Computed values

[r²SCAN+D3(BJ)] wurtzite-derived ZnSiN2: static dielectric constant = 9.2
[DFT (r2SCAN)] WC-type HfS (space group #187): formation energy = -1.71 eV per atom
[AM05] NiCo2SiGe (space group P-6m2), at 12 GPa: theoretical band gap = 0.00 eV
[hybrid DFT (HSE06)] monoclinic Mg6Hf2ZrIn3 (space group #12), at 8 GPa: volume = 19.3 Å³ per atom
[DFT (LDA)] chalcopyrite AgAlS2, +2.4% biaxial strain in the (110) plane: theoretical smallest direct gap = 1.695 eV; vs experiment: unstrained AgAlS2 (chalcopyrite, I-42d): band gap 3.13 eV
[hybrid DFT (HSE06)] tetragonal Ga4CO4 (space group #82): theoretical smallest direct gap = 3.534 eV
[optB88-vdW] orthorhombic ordered Mg0.25Cd0.25Zn0.5Te (space group #38): volume = 32.7 Å³ per atom
[DFT (r2SCAN)] HfGeO4 (space group I-4m2): electron effective mass = 0.50 electron masses
[HSE06+BSE] GaAl2N3 (space group I4/mmm), +1.6% biaxial strain in the (001) plane: binding energy of the lowest direct exciton = 0.283 eV, energy of the lowest bright exciton = 4.288 eV, refractive index at 589 nm with excitons = 2.400; vs experiment: GaAl2N3 (alloy, P63mc): refractive index 2.211 (film, along c, prism coupling at 632.8 nm)
[DFT (LDA)] monoclinic Cd2Si2AsN3 (space group #5) (remark: doubtful: it includes the strain energy of another functional's geometry): formation energy = -0.68 eV per atom
[HSE12] monoclinic Ag3PdNi (space group #10), at 8 GPa (remark: doubtful: the cell isn't fully relaxed): volume = 15.1 Å³ per atom
[DFT-PBEsol] tetragonal ordered Zr2Al0.5Ga0.5 (space group #97): formation energy = -0.42 eV per atom
[hybrid DFT (HSE06)] tetragonal GeO2 (space group #87): formation energy = -1.64 eV per atom; vs experiment: GeO2 (hexagonal, P3121): formation enthalpy -551 kJ/mol (298 K)
[DFT (LDA)] KRbLiVTe4 (space group I-4): volume = 33.9 Å³ per atom
[DFT (r2SCAN)] trigonal Hf2MoSiC4 (space group #156): formation energy = -0.08 eV per atom
[DFT (r2SCAN)] BaCu2S2 (space group I41/amd): lowest optical phonon at the zone centre (negative if imaginary) = 31.50 cm⁻¹, mean electronic relative permittivity = 5.363, long-wavelength refractive index (mean over directions) = 2.316